formula; space group; theory; remark; result; expt.
alpha-NbO2; -; BLYP; -; "elastic constant C33 328 GPa; elastic constant C44 85.8 GPa; elastic constant C66 57.7 GPa"; C33 = 388 GPa (single crystal, 293 K), C44 = 94 GPa (single crystal, 293 K), C66 = 57 GPa (low-temperature phase (distorted rutile), at low temperature)
LaNi12B6; Cmc21; revTPSS; -; mean atomic volume 10.0 Å3/atom; volume = 10.37 Å³/atom (diffraction)
monoclinic Ga2S3; Cc, monoclinic; LAK; -; formation energy per atom -0.88 eV/atom; formation enthalpy = -516 kJ/mol (298 K, thermochemical tables)
Li2ZrF6; P-31m, trigonal; BEEF-vdW; -; mean atomic volume 11.8 Å3/atom; volume = 11.09 Å³/atom (diffraction)
zircon DyVO4; -; optB88-vdW; -; mean atomic volume 13.4 Å3/atom; volume = 13.34 Å³/atom (diffraction)
rock-salt SnTe; Fm-3m; r2SCAN meta-GGA; -; elastic constant C66 18.2 GPa; -
dhcp La; P63/mmc, hexagonal; SCAN; -; "a-axis length 3.779 Å; lattice parameter c 12.014 Å"; a = 3.77, c = 12.131 Å (hexagonal, ABAC stacking, 293 K)
CeCoIn5; P4/mmm, tetragonal; revTPSS; -; net magnetization 0.11 μB per atom; -
L21 Ru2VGe; -; vdW-DF3-opt2; -; computed electronic band gap 0.00 eV; -
MnWO4; P2/c; BEEF-vdW, with its ensemble's spread; -; formation energy per atom -2.04 eV/atom; formation enthalpy = -1305.8 kJ/mol, or -2.2556 eV/atom (monoclinic, 298 K)
cubic CsPbCl3; Pm-3m; HSE06+D3; -; mean atomic volume 35.6 Å3/atom; volume = 35.22 Å³/atom (diffraction)
tetragonal Na3SbS4; P-421c, tetragonal; r2SCANh; -; computed electronic band gap 3.15 eV; -
PrScO3; Pnma; HSEsol; -; formation energy per atom -3.71 eV/atom; -
A7 Sb; -; rev-vdW-DF2; -; "longitudinal sound speed 3.37 km/s; transverse sound speed cT 2.02 km/s; Debye temperature (ΘD) 201 K"; longitudinal speed of sound = 3.4 km/s (solid, probably near melting point), transverse speed of sound = 1800 m/s (295 K), Debye temperature = 200 K (rhombohedral, 298 K, calorimetric)
AlB2-type MnB2; P6/mmm, hexagonal; PBE0; in its own antiferromagnetic order; net magnetization 0.00 μB per atom; saturation moment per atom = 0.0833 μB (AlB2 type, bulk magnetic measurements)
pyrite-type OsSe2; -; AM05; -; computed electronic band gap 0.00 eV; -